Computed values

Mo4 Nb1 W1 (space group P3m1) | r²SCAN | V/N: 16.0 Å3/atom
Ni3 Si3 Ti2 Zr1 (space group P3m1), on the lattice of ZrTi2Pt3Si3 | HSE06 | frequency of the lowest Γ-point optical mode (negative values denote imaginary frequencies): 98.53 cm^-1
Ag1 Br1 Cl1 (space group P21/m) | vdW-DF-cx | calculated Eg: 0.00 eV
Hg2GeSiAs4 (space group I-4), -1% uniaxial strain along [001] | PET-OMat-S (machine-learned potential) | E_strained − E_unstrained: 0.317 meV per atom | uniaxial stress (tension positive): -0.401 GPa
CaNbNO2 (space group I4cm), on the lattice of SrNbNO2 | SevenNet-0 (machine-learned potential) | maximum zone-centre phonon frequency ω_max of the modelled cell: 892.4 cm^-1
LaYMo2N6 (space group Pm) | LDA (remark: doubtful) | reciprocal of the direction-averaged inverse hole effective mass: 1.340 m_e
ordered YTlTe1.5S0.5 (space group Cm) | PBEsol | average bond length from Te to its 6 closest atoms: 3.200 Å | average bond length from S to its 6 closest atoms: 3.063 Å
CTiV (space group P3m1), 3 + 3 superlattice | PET-MAD-S 1.6 (machine-learned potential) | V/N: 11.9 Å3/atom
Mo2 S5 Se1 Sn1 (space group Cm), -2% biaxial strain in the (001) plane | r2SCAN+rVV10 | lattice parameter along the a axis: 13.49 Å | lattice parameter b: 3.275 Å | unit cell dimension c: 8.810 Å | crystal density: 5.010 g cm⁻³ | mean nearest-neighbour (NN) spacing: 2.453 Å | shortest Mo nearest-neighbour distance: 2.368 Å
ZrTiPd2Si2 (space group P-4m2) | HSE06 | lattice parameter along the a axis: 4.202 Å | unit cell dimension c: 5.948 Å | crystal density: 6.452 g cm⁻³ | mean nearest-neighbour (NN) spacing: 2.560 Å | average bond length from Pd to its 8 closest atoms: 2.575 Å
B19 MoRh (space group Pmma), +2.4% uniaxial strain along [010], other dimensions held | HSE06 | calculated Eg: 0.00 eV; vs lab value: unstrained MoRh (phase not stated): band gap 0 eV (a metal, no gap)
ordered Ba0.5Sr0.5Cu2O3 (space group C2/m) | PBEsol | E_form: -1.34 eV/atom
Au1 Li2 Na1 O1 (space group P4/mmm) | PBEsol | V/N: 14.4 Å3/atom
ordered Mg0.2Hg0.4Zn0.4Te (space group Imm2) | MVS | calculated Eg: 1.92 eV
Pb1 Se1 (space group R3m) | r²SCAN | V/N: 34.4 Å3/atom; vs lab value: Pb1 Se1 (Fm-3m): volume 28.67 Å³/atom (298 K, diffraction)
As2 Ga7 P3 Sb2 (space group R3m), +3.6% shear strain between [11-20] and [0001] | HISS | calculated minimum direct band gap: 0.680 eV | E_strained − E_unstrained: 4.242 meV per atom | shearing stress (τ): 1.639 GPa
Cu1 Ni1 (space group P-6m2), on the lattice of PdCu | HSE06 | calculated Eg: 0.00 eV
15R-ZnS (space group R3m) | PBEsol (remark: without LO-TO splitting) | top zone-centre optical mode: 338 cm^-1; vs lab value: ZnS (F-43m): highest zone-centre phonon 277 cm⁻¹ (Raman scattering at room temperature)
cubic double perovskite Sr2IrNiO6 | PBEsol | net spin moment: 0.49 μB/atom
ordered ZnS0.5Se0.5 (space group I-42d), +1% biaxial strain in the (110) plane | r2SCAN-L | V/N: 21.5 Å3/atom
Al2 As1 B2 P3 (space group Pm) | PBEsol | V/N: 16.1 Å3/atom
CrB-type NbB (space group Cmcm) | PBEsol+DMFT | largest persistent d-electron local moment in the paramagnet: 0.000 μB | largest instantaneous d-shell magnetic moment: 1.683 μB | quasiparticle mass renormalization: 1.068
MgCd3S2Te2 (space group Amm2) | r²SCAN | reciprocal of the direction-averaged inverse hole effective mass: 0.328 m_e | maximum zone-centre phonon frequency ω_max of the modelled cell: 306.2 cm^-1
Se1 Sn1 Y2 (space group R-3m) | optB88-vdW | E_form: -1.31 eV/atom
Al1 Na1 Se3 Sn1 Te1 (space group P1), at 2 GPa | PBEsol | V/N: 27.5 Å3/atom
As1 F3 (space group Pna21), at 4.5 GPa | rVV10 | frequency of the lowest Γ-point optical mode (negative values denote imaginary frequencies): 49.72 cm^-1
Ge1 O7 Si1 Sn1 Ti1 (space group P1) | optB88-vdW | reciprocal of the direction-averaged inverse hole effective mass: 1.599 m_e
Nb2Ni (space group I4/mcm), +2.4% biaxial strain in the (100) plane | HSE06 | electronic density of states near the Fermi level (within about 0.2 eV): 0.788 states/eV per atom | E_strained − E_unstrained: 13.59 meV per atom | mean in-plane stress (negative in compression): 6.010 GPa
rock-salt LaO (space group Fm-3m) | PBEsol | ρ(300 K): 15.3 μΩ-cm; vs lab value: resistivity 270 μΩ cm (NaCl type, 300 K)
Sc4Zn3Mg (space group R-3m) | LDA | electronic density of states near the Fermi level (within about 0.2 eV): 1.024 states/eV per atom
V2MoO8 (space group Cmm2) | HSE06 (remark: doubtful: it relaxed to a cell whose proportions differ from the given one's by over 8%) | calculated Eg: 2.67 eV
Ca1 P2 Pd1 Rh1 (space group I-4m2) | r²SCAN | ρab (phonon-limited, 300 K): 54.70 μΩ-cm | e-ph resistivity at room temperature (I ∥ c): 15.30 μΩ-cm | electron-phonon mass enhancement parameter λ: 0.413 | electron MFP at room temperature: 7.864 nm